{"formula": "TaZrC2", "sg": "P-6", "xc": "SCAN", "computed energy band gap [eV]": 0.0}
{"formula": "Cu2O", "sg": "Pn-3m", "case": "+3% biaxial strain in the (111) plane", "xc": "DFT-r2SCAN", "volume per atom [A^3/atom]": 13, "lab value": "unstrained Cu2O (Pn-3m): volume 12.97 Å³/atom (diffraction)"}
{"formula": "GeCu2O4", "sg": "Fddd", "case": "+1% biaxial strain in the (110) plane", "xc": "DFT-PBEsol", "remark": "doubtful: it relaxed to a cell whose proportions differ from the given one's by over 8%", "volume per atom [A^3/atom]": 11}
{"formula": "NiCuS2", "sg": "P-4m2", "xc": "rev-vdW-DF2", "E_f [eV/atom]": -0.2}
{"formula": "TaIrCo4", "sg": "F-43m", "xc": "TM", "DOS near E_F (about ±0.2 eV) [states/eV per atom]": 1.346, "spin polarization ratio near the Fermi energy [%]": -60.71, "highest spin moment of any atom [Bohr magnetons]": 1.500}
{"formula": "HfSnO4", "sg": "I4_1/a", "xc": "PET-OMat-S (machine-learned potential)", "volume per atom [A^3/atom]": 12}
{"formula": "CaLaZn4", "sg": "F-43m", "xc": "PET-OMat-S (machine-learned potential)", "remark": "without LO-TO splitting", "top zone-centre optical mode [cm^-1]": 163}
{"formula": "SrYGa2", "sg": "Amm2", "xc": "optB88-vdW", "Fermi velocity averaged over the Fermi surface [10⁵ m/s]": 2.506}
{"formula": "ordered Al0.25In0.75O", "sg": "Amm2", "xc": "DFT-PBEsol", "remark": "doubtful", "reciprocal of the direction-averaged inverse hole effective mass [m_0]": 0.305}
{"formula": "AgCd2GaO4", "sg": "Pmn2_1", "xc": "DFT-PBEsol", "volume per atom [A^3/atom]": 15}
{"formula": "ordered Sc0.5Al0.5N", "sg": "P4/nmm", "xc": "PET-OMAD-S (machine-learned potential)", "volume per atom [A^3/atom]": 10}
{"formula": "SrMgCo2Si2", "sg": "P-3m1", "xc": "r2SCAN+rVV10", "DOS near E_F (about ±0.2 eV) [states/eV per atom]": 0.376, "spin polarization ratio near the Fermi energy [%]": 16.38, "highest spin moment of any atom [Bohr magnetons]": 0.645}
{"formula": "WHf3S8", "sg": "P-6m2", "xc": "r2SCAN+D3(BJ)", "computed energy band gap [eV]": 0.0}
{"formula": "Y10CuAu", "sg": "I4/mmm", "case": "on the lattice of La10CuAu", "xc": "DFT-PBEsol", "DOS near E_F (about ±0.4 eV) [states/eV per atom]": 1.555}
{"formula": "LaIr2B2C", "sg": "I4/mmm", "xc": "DFT-PBEsol", "DOS near E_F (about ±0.2 eV) [states/eV per atom]": 0.396, "Drude ħω_p (rms average over x, y and z) [eV]": 4.751, "free-carrier plasma energy in the ab plane [eV]": 5.154, "bare c-axis plasma frequency ω_p,c [eV]": 3.820, "orientationally averaged ρλ figure of merit [10⁻¹⁶ Ω m²]": 12.74, "ρ_0λ within the basal plane [10⁻¹⁶ Ω m²]": 11.46}
{"formula": "Nb2CuAl", "sg": "I4/mmm", "xc": "PET-OMAD-S (machine-learned potential)", "remark": "doubtful: it relaxed to a cell whose proportions differ from the given one's by over 8%", "lowest Γ-point phonon frequency excluding acoustic modes (imaginary reported as negative) [cm^-1]": 141.3}
{"formula": "ordered In0.25Ga0.625Al0.125N", "sg": "P3m1", "xc": "DFT-HSE06", "remark": "doubtful: it includes the strain energy of another functional's geometry", "E_f [eV/atom]": -0.5}
{"formula": "B3P2N", "sg": "P3m1", "xc": "DFT-PBEsol", "volume per atom [A^3/atom]": 10}
{"formula": "Rh7Co", "sg": "Fm-3m", "xc": "MACE-MPA-0 (machine-learned potential)", "remark": "not the ground state", "E_f [eV/atom]": 0.0}
{"formula": "Li2GeSe3", "sg": "Cc", "xc": "DFT-r2SCAN", "reciprocal of the direction-averaged inverse hole effective mass [m_0]": 0.619}
{"formula": "ordered W0.5Mo0.5PtAl2", "sg": "Pmmm", "xc": "DFT-HSE06", "volume per atom [A^3/atom]": 15}
{"formula": "PdNiSi", "sg": "P4/nmm", "case": "on the lattice of PdNiGe", "xc": "r2SCAN+rVV10", "DOS near E_F (about ±0.2 eV) [states/eV per atom]": 0.146}
{"formula": "ordered PbS0.6Se0.4", "sg": "R-3m", "xc": "PBEsol0", "computed direct gap E_g,dir [eV]": 1.106}
{"formula": "SrBi2ZrO6", "sg": "R3", "case": "at 6 GPa", "xc": "DFT-r2SCAN", "volume per atom [A^3/atom]": 15}